First-principles data

[r²SCAN+rVV10] gamma-PtBi2: average volume per atom = 26.0 Å^3/atom; vs measured: PtBi2 (Pa-3): volume 25.08 Å³/atom (diffraction)
[r²SCAN+rVV10] monoclinic VS in C2/m: bulk modulus = 100 GPa
[DFT-r2SCAN] Pb3Sb3O11 in Pn-3: calculated density = 8.43 g/cc, decomposition energy (negative if stable) = 62 meV/atom, atomization energy per atom = 4.20 eV/atom
[DFT-r2SCAN] triclinic Sr16Bi7PdPtSc7O48 in P-1: calculated density = 6.47 g/cc, decomposition energy (negative if stable) = 7 meV/atom, atomization energy per atom = 5.28 eV/atom